Simulation summary

[BLYP] half-Heusler titanium nickel stannide (#216): elastic constant C33 = 190 GPa, elastic constant C44 = 58.0 GPa, elastic constant C66 = 58.0 GPa
[GGA-PBE] potassium tetrathioantimonate (K3SbS4) (#36) (remark: without LO-TO splitting): highest zone-center phonon frequency = 362 cm-1; vs observed: highest zone-centre phonon = 390 cm⁻¹ (powder, Raman)
[r2SCAN0] orthorhombic diantimony triselenide, after r2SCAN+rVV10 structural relaxation: calculated band gap = 2.10 eV; vs observed: band gap = 1.2 eV (300 K)
[PBE0] lutecium (Lu) (#194): Debye temperature = 216 K; vs observed: Debye temperature = 185 K (hcp)